crystal  symmetry  case  method  remark  result  measured
AgAlS2  P3m1  (10-11) surface  r2SCAN+rVV10  perhaps lowered by a distortion  surface energy γ 0.6 J m-2  -
BiTiNbO6  P1  -  HSE  -  calculated band gap 3.7 eV  -
ScSbS3  Pnma  -  HSE  -  volume 24 Å³/atom  -
cadmium metaarsenate  P-31m  -  r²SCAN  -  volume 11 Å³/atom  volume 10.91 Å³/atom (293 K, diffraction)